First-principles data

LaNi2Si2 [I4/mmm] was studied in DFT-PBE, where its volume equals 16.6 Å³ per atom.

InGaAlP3 [Imm2] (ε_biax = +3% in the (001) plane) was studied in MACE-MPA-0 (machine-learned potential), where its volume equals 23.2 Å³ per atom.

Within DFT-r2SCAN, cubic BaTiO3 [Pm-3m] is found to have a volume of 12.7 Å³ per atom. Experiment gives it a volume of 13.61 Å³/atom (diffraction).

SrCaSn2O6 [P4/mmm] was studied in rigid-ion Morse (force field), where its volume equals 13.2 Å³ per atom.

Within PET-OMat-S (machine-learned potential), MgI2 [P63/mmc] is found to have a volume of 42.1 Å³ per atom. Measurements on MgI2 (P-3m1) find a volume of 34.18 Å³/atom (150 K, diffraction).

Within PET-OMat-S (machine-learned potential), AgCuS [Cmcm] (+1.5% biaxial strain in the (001) plane) is found to have a volume of 19.2 Å³ per atom. Experimentally, unstrained AgCuS (Cmcm) has a volume of 18.00 Å³/atom (diffraction).

VPtSi [F-43m] (at 16 GPa) was studied in DFT-PBE, where its volume equals 15.2 Å³ per atom.

Ga5PSb4 [P4/mmm] (pressurized to 3 GPa) was studied in DFT (LDA), where its volume equals 19.6 Å³ per atom.